According to r²SCAN, delafossite copper aluminum oxide (space group R-3m, no. 166) has an ion-clamped dielectric constant of 5.22. Experimentally, it has an electronic permittivity of 3.6 (single crystal, along c, refractive index from interference fringes).
According to B3LYP, BaHo2ZnO5 (space group Pnma, no. 62) has an ion-clamped dielectric constant of 3.95.